Crystal & Space group & System & Functional & Remark & Result & measured \\
\hline
perovskite holmium cobaltite & - & - & optB88-vdW & 4f levels left out & calculated band gap E_g 0.47 eV & - \\
tricobalt tetroxide & Fd-3m & - & revTPSS & - & a 8.060 Å & a = 8.11 Å (spinel) \\
La4310 & Cmce & - & DFT (LDA) & - & net magnetic moment μ 0.00 μB/atom & - \\
monoclinic MoO2 & P21/c & - & HSE06+D3 & - & Mo spin moment 0.49 μ_B & - \\
GdPt & Pnma & - & HSEsol & - & ΔE_f -1.27 eV/atom & formation enthalpy = -218.6 kJ/mol, or -1.133 eV/atom (powder, direct synthesis calorimetry) \\
Lu5In3 & P6_3/mcm & - & r2SCAN+D4 & - & a 8.802 Å; length of lattice vector c 6.352 Å & - \\
IrSn2 & Fm-3m & on the r2SCAN structure & RPA & from white Sn & ΔE_f -0.36 eV/atom & - \\
Dy4GaSbS9 & Aea2 & - & r2SCAN+D4 & 4f levels left out & calculated band gap E_g 2.60 eV & band gap = 2.58 eV (orthorhombic) \\